DFT results

- cubic CdO (space group Fm-3m): LDA+U V/N 13 Å³ per atom [measured: volume = 12.94 Å³/atom (diffraction)]